Calculated properties

Calculations on CoGa2O4 (space group Fd-3m) with r2SCAN+U yield a maximum on-site magnetic moment of 2.52 Bohr magnetons, a saturation magnetization of 0.00 T and an energy advantage of parallel spin alignment over the best alternative arrangement of -9 meV per magnetic atom.

Calculations on PbHfS3 (space group Pnma) with derived from r2SCAN and from the RPA on formation and cohesion (on r2SCAN's orbitals) yield a RPA correction to the DFT formation energy of 0.043 eV atom⁻¹.

With HSE06, we obtain for NaNbO2 (space group P63/mmc) a calculated E_gap of 2.3 eV.

With r2SCAN, we obtain for the (010) surface plane of Ca4Ti4O11 (space group P1) a surface energy γ of 1.1 J/m².

With HSE06, we obtain for Sr4V4O11 (space group Pm) an enthalpy of formation of -2.8 eV atom⁻¹.

Calculations on the (11-20) surface plane of Cd3Te2Se (space group P3m1) with r2SCAN+rVV10 yield an IP of 5.6 eV.

With r2SCAN+rVV10, we obtain for the (201) surface plane of CaPb3Se4 (space group Cmmm) an IP of 4.6 eV.

Calculations on Co3Ga2B2 (space group Cmmm) with r2SCAN yield an enthalpy of formation of -0.1 eV atom⁻¹.

Calculations on PbMgO3 (space group R3c) with the RPA on formation and cohesion (on r2SCAN's orbitals) yield an energy of formation from the elements within the RPA of -1.81 eV atom⁻¹ and an E_coh (RPA) of 4.16 eV atom⁻¹.

With r2SCAN, we obtain for half-Heusler CePtBi a calculated density of 11.16 g/cm^3, an energy above the convex hull of competing phases of -85 meV atom⁻¹ and a crystal binding energy relative to isolated atoms of 5.10 eV atom⁻¹.

Experimentally, RuSi (P213) has a band gap of 0.26 eV (electrical transport). Calculations on FeSi-type RuSi with PBEsol with ACBN0's U's (remark: with no U on a p shell) yield a calculated ACBN0 band gap of 0.07 eV.

Calculations on Cu3In (space group P63/mmc) with the RPA on formation and cohesion (on r2SCAN's orbitals) (remark: from fcc In) yield an energy of formation from the elements within the RPA of -0.047 eV atom⁻¹.